monoclinic BiCdS<sub>2</sub>Cl in C2/m, No. 12 | PET-OMAD-S (machine-learned potential) | V/N 23.3 Å³/atom; vs experiment: BiCdS2Cl (Pnma): volume = 23.76 Å³/atom (293 K, diffraction)
rhombohedral lanthanum tantalum oxide La<sub>6</sub>TaO<sub>12</sub> in R-3, No. 148, neutral interstitial hydrogen, 38-atom supercell, elemental reference states | r2SCAN | energy of formation -2.23 eV
rhombohedral ruthenium tin sulfide Ru<sub>3</sub>Sn<sub>2</sub>S<sub>2</sub> in R-3m, No. 166, neutral interstitial hydrogen, 28-atom supercell, elemental reference states | MACE-MPA-0 (machine-learned potential) | energy of formation 0.28 eV
hexagonal GaTa<sub>4</sub>GeC<sub>2</sub> in P-6m2, No. 187, (11-20) surface plane, 6.3 Å thick layer | HSE06 (remark: doubtful: it includes the strain energy of another functional's geometry) | surface energy σ 2.62 J/m^2
InAl3Te4 in P63mc, As substituting for Te (site 1 of 4), 1 in 24 | HSE06+D3(BJ) (remark: doubtful: it includes the strain energy of another functional's geometry) | substitution energy 0.98 eV
tetragonal PtMn intermetallic in P4/mmm, No. 123, aluminum on the platinum site, site fraction 1/16 | HSE06 (remark: doubtful: the run may have ended in a false, metastable or unconverged electronic or spin state) | near-Fermi-level density of states (DOS, window half-width ≈ 0.4 eV) 0.246 states/eV per atom | highest spin moment of any atom 4.404 μ_B
tetragonal Na<sub>2</sub>CsSbSe<sub>4</sub> in I-42m, No. 121, phosphorus on the selenium site, site fraction 1/16 | PBEsol (remark: doubtful) | computed largest gap near E<sub>F</sub> 0.798 eV
rhombohedral yttrium scandium indium nitride YSc<sub>5</sub>InN<sub>7</sub> in R3m, No. 160, neutral yttrium antisite on the scandium site (site 2 of 5), 42 atoms per supercell | PBEsol | computed largest gap near E<sub>F</sub> 0.242 eV | computed E<sub>LUMO</sub> − E<sub>HOMO</sub> 0.242 eV
Y4GaTeSe2 in P2/m | rMS-RPBEl | near-Fermi-level density of states (DOS, window half-width ≈ 0.4 eV) 0.368 states/eV per atom
hexagonal UOs<sub>2</sub> intermetallic in P6<sub>3</sub>/mmc, No. 194, lanthanum on the uranium site, La doping level: 25% | MS0 | near-Fermi-level density of states (DOS, window half-width ≈ 0.4 eV) 1.503 states/eV per atom | cell spin magnetic moment 0.003 μ_B | highest spin moment of any atom 0.003 μ_B
monoclinic lanthanum orthoantimonate in C2/c, No. 15 | TM | computed band gap 2.69 eV
Ga in Cmcm, (010) surface, 12.0 Å film | r2SCAN+D3(BJ) | surface energy σ 0.91 J/m^2; vs experiment: Ga (Cmce): mean surface energy = 0.77 J/m² (293 K)
TiPd3Zn2 in P4/mmm | AM05 | near-Fermi-level density of states (DOS, window half-width ≈ 0.2 eV) 0.581 states/eV per atom | spin polarization P close to the Fermi level -2.28 % | highest spin moment of any atom 0.188 μ_B
orthorhombic FeRuAl<sub>6</sub> intermetallic in Pmn2<sub>1</sub>, No. 31 | r2SCAN | optical transition energy (median) 2.893 eV | excess enthalpy over a mechanical mixture of P42/mnm FeAl<sub>3</sub> and P42/mnm RuAl<sub>3</sub> 5.918 meV per atom
rhombohedral calcium titanium oxide CaTi<sub>4</sub>O<sub>8</sub> in R-3m, No. 166, neutral titanium vacancy (site 1 of 2), 26 atoms per supercell | PBEsol | near-Fermi-level density of states (DOS, window half-width ≈ 0.4 eV) 0.553 states/eV per atom
Hf2Ni2AlSb in I-42d | PET-OMat-S (machine-learned potential) (remark: without LO-TO splitting) | ω<sub>max</sub>(Γ) 315 cm^-1
tetragonal PdAu<sub>2</sub>In intermetallic in I-4m2, No. 119 | r2SCAN | V/N 17.5 Å³/atom
KTiF2Cl2 in P4/mmm | OFR2 | near-Fermi-level density of states (DOS, window half-width ≈ 0.4 eV) 0.384 states/eV per atom | spin polarization P close to the Fermi level 98.99 % | highest spin moment of any atom 0.900 μ_B
Mg2ZrTiO6 in R3 | rigid-ion Morse (force field) | θ<sub>D</sub> from the mean sound velocity 716.6 K
PuPt in Cmcm, (001) surface, 17.0 Å film | LDA (remark: doubtful: it includes the strain energy of another functional's geometry) | surface energy σ 1.56 J/m^2
LaAu2ZnGa2 in P-3m1, (11-20) surface, 8.7 Å film | PBEsol | vacuum work function 4.05 eV
Y5Ag2In in I4/mcm | vdW-DF-cx | near-Fermi-level density of states (DOS, window half-width ≈ 0.4 eV) 1.264 states/eV per atom
Ca2BiS in R-3m | PBEsol | near-Fermi-level density of states (DOS, window half-width ≈ 0.2 eV) 0.312 states/eV per atom | avg. Fermi velocity v<sub>F</sub> 6.453 10⁵ m/s
trigonal Al<sub>4</sub>Ga<sub>4</sub>Te<sub>3</sub>Se<sub>5</sub> in P3m1, No. 156, neutral selenium vacancy (site 3 of 5), 48-atom supercell, elemental reference states | PET-OMat-S+D3(BJ) (machine-learned potential) | energy of formation 3.70 eV